Simulation summary

intermetallic Li3CeBi2 (space group P-3m1) by PET-OMat-S (machine-learned potential) -> volume 24.2 Å3/atom; vs experiment: volume = 23.63 Å³/atom (200 K, diffraction)
SnGe4C (space group I-4m2), at 3 GPa by HISS -> volume 19.4 Å3/atom
MgZnYSi2 (space group Pmmm) by HSE12 -> volume 18.7 Å3/atom
LaAuSO2 (space group P21), -2.4% biaxial strain in the (001) plane by DFT-PBEsol -> volume 19.3 Å3/atom
ZnO (zinc oxide) (space group I4/m) by DFT (LDA) -> volume 13.6 Å3/atom; vs experiment: ZnO (P63mc): volume = 11.90 Å³/atom (298 K, diffraction)
C1 La1 Mo2 Si2 (space group P4/mmm) by vdW-DF3-opt2 -> volume 16.3 Å3/atom
BaInAlTe4 (barium indium aluminum telluride) (space group P4/nbm) by r²SCANh+SOC -> volume 38.1 Å3/atom
Mg2ZrCu4Ge (magnesium zirconium copper germanide) (space group P4/mmm) by OFR2 -> volume 15.1 Å3/atom